In the lab, MgZnO2 (alloy, P63mc) shows a band gap of 4.5 eV (film). Calculations on trigonal MgZnO2 (P3m1) (-0.8% uniaxial strain along [11-20]) with revPBE yield a theoretical smallest direct gap of 1.791 eV. With GW (G0W0@PBE), we obtain for trigonal Al4Te2SeS (P3m1) (at 0.5 GPa) a theoretical smallest direct gap of 2.052 eV.